| crystal | space group | case | method | remark | result | expt. |
|---|---|---|---|---|---|---|
| ordered AlAs0.2Sb0.8 | I-4m2, #119 | - | TASK | - | calculated smallest direct gap 1.897 eV | - |
| ZnCs2SiTe4 | I-42m, #121 | - | HSE06 hybrid DFT | - | calculated smallest direct gap 2.396 eV | - |
| KIrS2 | R3m | +1.5% uniaxial strain along [0001] | HSE06 hybrid DFT | - | calculated smallest direct gap 2.425 eV; strain energy E_s 1.241 meV/atom; uniaxial stress (+ tensile, − compressive) 1.314 GPa | - |
| ordered Cd0.5Hg0.25Zn0.25Se | R3m, #160 | - | r2SCANh | - | calculated smallest direct gap 1.017 eV | - |
| Hf3Ba4O10 | I4/mmm, #139 | under 4 GPa | r2SCAN0 | - | calculated smallest direct gap 6.444 eV | - |
| Cu3AsS2Se2 | C2 | - | HSE06 hybrid DFT | doubtful | calculated smallest direct gap 0.787 eV | - |
| NbNa2O3F | I4mm, #107 | - | DFT-LDA | - | calculated smallest direct gap 2.599 eV | - |
| CdSnZn2Te4 | I-4 | +0.75% uniaxial strain along [001] | GW (G0W0@HSE06) | - | calculated smallest direct gap 2.015 eV | - |
| chalcopyrite-type ZnSiP2 | - | uniaxial [110] strain of -1% | vdW-DF2 | - | calculated smallest direct gap 1.739 eV | unstrained ZnSiP2 (I-42d): smallest direct gap = 2.96 eV (298 K) |
| Tl2CdZnF6 | P4/mmm | at 8 GPa | PBEsol+U | - | calculated smallest direct gap 3.742 eV | - |
| ordered Mg0.75Zn0.25O | P-6m2, #187 | uniaxial [11-20] strain of +1% | r2SCANh | - | calculated smallest direct gap 4.199 eV | - |
| Al2GaSb3 | Imm2, #44 | - | HSE06 hybrid DFT | - | calculated smallest direct gap 1.646 eV | - |
| ordered Hf0.5Zr0.5O2 | P2/c, #13 | - | LAK | - | calculated smallest direct gap 4.909 eV | - |
| Rb4HCl2Br | P2/m | - | vdW-DF3-opt2 | - | calculated smallest direct gap 3.535 eV | - |
| ZrHf2Ba3O9 | Cmmm, #65 | - | HISS+SOC | - | calculated smallest direct gap 5.899 eV | - |
| H | Pa-3 | - | PBEsol+D3 | - | calculated smallest direct gap 9.258 eV | H2 (solid, P63/mmc): band gap = 15.0 eV (solid molecular hydrogen) |
| ScAcTeO6 | P312, #149 | uniaxial [0001] strain of -2% | r2SCAN meta-GGA | - | calculated smallest direct gap 3.642 eV | - |
| Ga3BP4 | P-4m2, #115 | biaxially strained by +2.25% in the (001) plane | GW (G0W0@HSE06) | - | calculated smallest direct gap 1.667 eV | - |
| RbIO3 | R3m, #160 | in the unit cell of CsIO3 | DD-r2SCANH | - | calculated smallest direct gap 6.312 eV | unstrained RbIO3 (R3m): band gap = 4.0 eV (powder) |
| ordered Ga0.5Al0.5N | R3m, #160 | under 6 GPa | r2SCAN meta-GGA | - | calculated smallest direct gap 3.401 eV | - |
| ScCsS2O8 | P-3m1, #164 | in the unit cell of RbScS2O8 | HSE06 hybrid DFT | - | calculated smallest direct gap 6.320 eV | - |
| ordered Cd0.6Zn0.4Se0.4Te0.6 | R3m, #160 | biaxially strained by -1.5% in the (0001) plane | HSE06 hybrid DFT | - | calculated smallest direct gap 1.155 eV; strain energy E_s 3.804 meV/atom; direction-averaged in-plane stress σ_ip (positive for tension) -1.366 GPa | - |
| AlB3N4 | P-4m2, #115 | - | B1WC | - | calculated smallest direct gap 4.732 eV | - |
| Ruddlesden-Popper Sr2TiO4 | I4/mmm | +0.5% biaxial strain in the (110) plane | DSH | - | calculated smallest direct gap 4.924 eV | - |